With LDA, we obtain for monoclinic AlN2Sc (Cm, no. 8) an electron effective mass of 0.55 m_0.
Calculations on cubic praseodymium mononitride (Fm-3m, no. 225) with MACE-MPA-0 (machine-learned potential) yield a V/N of 17.7 Å^3/atom. Measurements on it find a volume of 17.12 Å³/atom (diffraction).
With PBEsol+D3(BJ), we obtain for orthorhombic Ge3O8Si (Cmmm, no. 65) (+1% biaxial strain parallel to (001)) a calculated minimum direct energy gap of 2.008 eV.
With PBE, we obtain for rhombohedral AlInO6Sc2 (R3, no. 146) a lattice parameter a of 5.278 Å, a length of lattice vector c of 14.15 Å, a D_calc of 4.780 g/cc and a mean nearest-neighbour distance of 1.997 Å.
Calculations on monoclinic MoSe4Te4W3 (Pm, no. 6) (-2.4% axial strain in the [100] direction) with rev-vdW-DF2 yield a V/N of 22.9 Å^3/atom.
Calculations on monoclinic Bi2In2Pt (C2/c, no. 15) (+1.2% biaxial strain parallel to (001)) with PBE yield a ΔE vs. the undeformed cell of 2.019 meV per atom and an average in-plane stress (σxx + σyy)/2 (tensile > 0) of 0.995 GPa.
Calculations on hexagonal GeSi (P6_3/mmc, no. 194) with PET-OMAD-S (machine-learned potential) yield a V/N of 17.6 Å^3/atom.
Calculations on cubic AlLi2Rh (F-43m, no. 216) with PW91 yield a ΔEf of -0.50 eV per atom.